{"formula": "In2 Pr1 Sn1", "sg": "P4/mmm, no. 123", "case": "(221) face", "xc": "r2SCAN", "WF [eV]": 3.8}
{"formula": "Ag3SnTe4", "sg": "I-42m", "case": "(100) surface", "xc": "r2SCAN+rVV10", "IP [eV]": 4.8}
{"formula": "Bi2 Er6 Mn1", "sg": "P-62m, no. 189", "xc": "r2SCAN+rVV10", "mean atomic volume [Å^3/atom]": 27}
{"formula": "zircon-type gadolinium orthovanadate", "xc": "r2SCAN+U (on a learned potential's structures, which DFT didn't relax again where its forces were small, with any size correction from that potential's own relaxations)", "migration energy Em for 3D diffusion of H_i [eV]": 0.602}
{"formula": "Tl2CdBr2Cl2", "sg": "I4/mmm", "xc": "G0W0 with spin-orbit coupling", "calculated band gap [eV]": 4.4}
{"formula": "Cu2BeSiTe4", "sg": "I-42m", "case": "neutral Cu vacancy, Cu-rich", "xc": "r2SCAN+rVV10", "defect formation enthalpy ΔHf [eV]": -0.1}
{"formula": "trivanadium pentoxide", "sg": "P-1, no. 2", "xc": "r2SCAN+U", "largest site-resolved magnetic moment [μ_B]": 1.53, "μ_0M_s [T]": 0.71, "E(lowest non-FM order) − E(FM) [meV per magnetic atom]": 10, "observed": "V3O5 (P2/c): ordered moment 1.28 μB (for V, the largest among four V sites, at 1.5 K, by neutron diffraction, on a powder)"}
{"formula": "TiCd8Sn4Ge3P16", "sg": "I-4", "xc": "r2SCANh", "formation energy from the elements [eV atom⁻¹]": -0.2}